First-principles data

HSE06@PBE gives ordered Ge₀.₅Si₀.₅O₂ (C2) (+1.2% uniaxial strain along [100]) a calculated smallest direct gap of 5.684 eV.
PET-OMat-S (machine-learned potential) predicts that Hf₂Au (I4/mmm) (-2.25% uniaxial strain along [100]) has a volume of 20.4 Å³ per atom. As measured, unstrained Hf2Au (I4/mmm) has a volume of 20.19 Å³/atom (diffraction).